Simulation summary

Task: estimate the WC result for a neutral interstitial O atom in hexagonal Hg$_2$La (#191) (under -1% of biaxial strain in the (0001) plane, 36-atom cell, La-rich) (remark: doubtful: it includes the strain energy of another functional's geometry).
Answer: defect formation energy -3.43 eV

Task: estimate the DFT-PBEsol result for rhombohedral GeTe(11-20) (10.4 Å film).
Answer: CBM depth below vacuum 4.26 eV
Experimentally, GeTe (R3m) has an electron affinity of 4.2 eV (2e+20 carriers per cm³, from Al-Al2O3-GeTe junction, tunnelling).

Task: estimate the DFT-r2SCAN result for AlB2-type HfB2 (P6/mmm).
Answer: volume per atom 9.9 A^3/atom
When it is measured, the volume is 9.90 Å³/atom (diffraction).

Task: estimate the LAK result for orthorhombic Ag$_2$O$_4$S(001) (9.2 Å film).
Answer: CBM depth below vacuum 4.84 eV

Q: What does DFT-PBEsol give for a neutral missing Se atom (site 2 of 5) in a sheet of SSe$_5$Sn$_3$ (27-atom cell) (remark: doubtful)?
A: The valence band maximum below the vacuum level is 4.93 eV.

Q: What does DFT (LDA) give for hexagonal MoN(11-20) (#194) (5.7 Å film) (remark: doubtful: it includes the strain energy of another functional's geometry)?
A: The surface energy is 2.87 J/m².

Task: estimate the DFT-PBEsol result for In2AlGaP2As2 (Pm).
Answer: Hill shear modulus 34.56 GPa, E$_{Hill}$ 88.67 GPa and energy of mixing ΔE$_{mix}$ (reference states: InGaPAs and InAlPAs, both in space group Pmn21) 0.750 meV atom⁻¹

Q: What does HSE06@PBE give for monoclinic AlGa$_2$InP$_4$(010) (#8) (7.9 Å film)?
A: The calculated E$_g$ is 2.43 eV.

Q: What does SevenNet-0 (machine-learned potential) give for trigonal Al$_3$As$_6$B$_2$Ga (#157)?
A: The volume per atom is 20.0 A^3/atom.

Task: estimate the rev-vdW-DF2 result for a neutral Mo-on-S antisite defect (next to 2 Mo and 1 Re) in ReVMo₂S₈ (Pmm2, No. 25) (24 atoms per supercell).
Answer: average outward relaxation of the first-neighbor shell around the defect -0.134 angstrom and max. displacement of host atoms 0.258 angstrom

Q: What does HSE06@PBE give for tetragonal Ga$_2$InP$_3$(100) (#119) (7.9 Å film)?
A: The calculated E$_g$ is 1.80 eV.

Q: What does DFT-PBE give for trigonal AlAs$_5$Ga$_5$P (#156)?
A: The length of lattice vector a is 4.021 angstrom and the cell parameter along the c axis is 19.88 angstrom.